compound & symmetry & system & method & remark & result & measured \\
\hline
Sc3AsS2 & C2/m & Ge substituting for As, 1 in 5 & r2SCAN+SOC & doubtful: it includes the strain energy of another functional's geometry & substitution energy 1.1 eV & - \\
BaMg6Zn4 & P-6m2 & Cu substituting for Zn (8-fold site), 1 in 12 & r2SCAN+SOC & doubtful: it includes the strain energy of another functional's geometry & substitution energy 0.3 eV & - \\
Sc2C & P-3m1 & Mg substituting for Sc, 1 in 18 & HSE06 hybrid DFT & - & substitution energy 1.0 eV & - \\
AlSiO$_3$ & - & (10$\bar{1}$0) slab, thickness ≈ 8 Å, indices referred to the ordered cell, Se substituted for the outermost O & HSE06 hybrid DFT & - & calculated smallest direct gap 3.679 eV & - \\
NiAs-type TiSe & - & I$_\text{Se}$ center, 1 out of 18 & r2SCAN meta-GGA & - & lattice constant a 3.452 Å; lattice constant c 6.773 Å; mean distance from the doped site to its 6 nearest neighbours 2.839 Å; change in volume per atom 1.890 % & - \\
Cd$_3$ZnS$_2$Te$_2$ & P3m1 & - & r2SCAN+SOC & - & calculated smallest direct gap 0.291 eV & - \\
MgPd$_2$Ag$_6$(001) surface & C2/m & t$_{film}$ = 12.0 Å & r2SCAN meta-GGA & - & surface energy 1.1 J/m² & - \\
chalcopyrite AgGaS2 & I-42d & Cu substituting for Ag, 1 in 8 & DD-RSH-CAM & - & calculated widest gap near the Fermi level 2.597 eV; calculated gap between filled and empty levels 2.597 eV & undoped AgGaS2 (I-42d): band gap 2.73 eV \\
Sr$_2$IrPtSn$_4$ & Amm2 & - & BEEF-vdW & - & volume 26 Å³ per atom & - \\
Cr3C2 & Cmcm & Mn substituting for Cr (site 1 of 2), 1 in 18 & BEEF-vdW & doubtful: it includes the strain energy of another functional's geometry & substitution energy 0.1 eV & - \\
Y8NSe3S3 & R-3m & neutral Se vacancy, 30-atom cell & r2SCAN+SOC & - & density of states within about 0.4 eV of the Fermi level 0.386 states/eV per atom & - \\
RhNiCu$_2$(11$\bar{2}$0) surface & R$\bar{3}$m & t$_{film}$ = 6.4 Å & GGA-PBEsol & - & density of states within about 0.2 eV of the Fermi level 1.251 states/eV per atom; spin polarisation near the Fermi level -27.34 %; largest spin moment on one atom 0.496 μB & - \\
Ti$_2$TaBi(110) surface & P4/mmm & t$_{film}$ = 7.4 Å & HSE06 hybrid DFT & - & density of states within about 0.2 eV of the Fermi level 0.708 states/eV per atom & - \\
MnIr$_2$Co & P4/mmm & Fe$_\text{Mn}$ center, 1 out of 8 & r2SCAN meta-GGA & doubtful: the cells may be in different spin or electronic states, so their differences needn't come from the stated change & density of states within about 0.4 eV of the Fermi level 0.901 states/eV per atom; spin polarisation near the Fermi level 22.23 %; net spin moment of the cell 26.38 μB & - \\
PtSSe & R-3m & sheet, 1 layer & MS1 & - & calculated smallest direct gap 1.979 eV & - \\
Ti$_3$Ru & Immm & - & DFT-LDA & - & transverse speed of sound in a polycrystal 3.344 km/s; elastic Debye temperature 453.7 K & - \\
Hf5SnSb2 & I4/mcm & (101) surface, 12.5 Å film & MGGAC & - & density of states within about 0.2 eV of the Fermi level 0.663 states/eV per atom & - \\
Sn$_3$Si$_5$ & P3m1 & V$_\text{Si}^{0}$ center (site 4 of 5), Sn-rich case, periodic cell with 32 atoms & DFT-LDA & doubtful: it includes the strain energy of another functional's geometry & formation energy 0.5 eV & - \\
MgCdZn$_4$Te$_6$ & P1 & V$_\text{Zn}^{0}$ center (site 4 of 4), 36-atom supercell, referenced to the pure elements & DFT-LDA & doubtful: it includes the strain energy of another functional's geometry & formation energy 2.3 eV & - \\
LaYPdCu & F$\bar{4}$3m & Ag$_\text{Cu}$ center, 1 out of 8 & DFT-LDA & doubtful: it includes the strain energy of another functional's geometry & substitution energy -0.2 eV & - \\
Nb$_3$VN$_5$ & Cm & - & PET-MAD-S 1.6 (machine-learned potential) & - & formation energy -1.2 eV per atom & - \\
CoO$_8$Cl$_2$ & R$\bar{3}$ & two-dimensional (2D) nanosheet, N = 2 layers & DFT-LDA & - & magnetic moment 0.3 μB per atom & - \\
HfTaSe$_3$Te & P3m1 & As$_\text{Te}$ center, 1 out of 4 & rev-vdW-DF2 & doubtful: it includes the strain energy of another functional's geometry & substitution energy 0.3 eV & - \\
Mo$_2$S$_2$SeTe & Cm & two-dimensional (2D) nanosheet, 1-layer slab & rev-vdW-DF2 & - & electron effective mass 0.59 electron masses & - \\